formula  space group  theory  result  experiment
Cu$_2$TlGa$_5$  P4/nmm, tetragonal  DFT-r2SCAN  logarithmic moment ω$_{log}$ of the Eliashberg spectral function at the r2SCAN level 8.2 meV; r2SCAN London penetration depth λ$_L$ in the clean limit 40 nm; clean-limit coherence length (r2SCAN) 303 nm; superconducting gap variation over the Fermi surface (r2SCAN) 47 %; electron–phonon coupling constant times mean square phonon energy in r2SCAN 109 meV²  -
SbI3  R-3c  r2SCAN+rVV10  cell volume per atom 40.0 A^3/atom  SbI3 (R-3): volume 42.20 Å³/atom (diffraction)
Na3NbS4  I-43m  r2SCAN+D3  computed Kane parameter E$_p$ for the transition across the lowest direct bandgap 1.43 eV  -
Ca$_3$Sn$_2$Ge$_3$  Cmcm, orthorhombic  r2SCAN+rVV10  calculated density 4.71 g/cc; energy relative to competing phases 86 meV per atom; E$_{coh}$ per atom 3.75 eV per atom; N(E$_F$) 0.47 per eV per atom  -